hexagonal NaAlAsH [P63mc] by PBEsol -> enthalpy of formation -0.4 eV atom⁻¹
SrRhGe2Si [I4mm] by SevenNet-0 (machine-learned potential) (remark: without LO-TO splitting) -> highest-frequency Γ mode without LO–TO splitting 337 cm-1
tetragonal NiCu2Al4 [I4/mmm] by MACE-MPA-0 (machine-learned potential) -> bulk modulus B 122 GPa
wurtzite ZnO [P63mc], +1.6% biaxial strain in the (10-10) plane by LDA -> volume per atom 11 Å³/atom [observed: unstrained ZnO (P63mc): volume 11.90 Å³/atom (293 K, diffraction)]
W2GaC [P63/mmc] by PBEsol -> D(E) averaged from about 0.2 eV below to about 0.2 eV above EF 0.531 states/eV per atom
trigonal Zr3S5Te [P3m1], +3% uniaxial strain along [11-20], other dimensions held by rVV10 (remark: without LO-TO splitting) -> highest-frequency Γ mode without LO–TO splitting 311 cm-1
triclinic SrZrPbO5 [P-1], on the lattice of CaZrPbO5 by HSE06 -> calculated Eg 3.0 eV
orthorhombic HfMoGe [Pnma], +4.5% biaxial strain in the (100) plane by r2SCAN+SOC -> D(E) averaged from about 0.4 eV below to about 0.4 eV above EF 0.452 states/eV per atom
trigonal LiTlZrF6 [P312], -3% biaxial strain in the (0001) plane by PBEsol (remark: without LO-TO splitting) -> highest-frequency Γ mode without LO–TO splitting 573 cm-1
tetragonal ZnHfN2 [I-42d] by AM05 (remark: doubtful: it includes the strain energy of another functional's geometry) -> enthalpy of formation -0.9 eV atom⁻¹
Au3VS3Se [R3m] by PBEsol -> direction-averaged hole mass mh (harmonic mean) 0.496 m₀, arithmetic mean of the Voigt and Reuss shear moduli 18.44 GPa, E_VRH 48.21 GPa, C11 66.44 GPa, C12 29.25 GPa
cubic Ti4N [Pm-3m] by LAK -> volume per atom 15 Å³/atom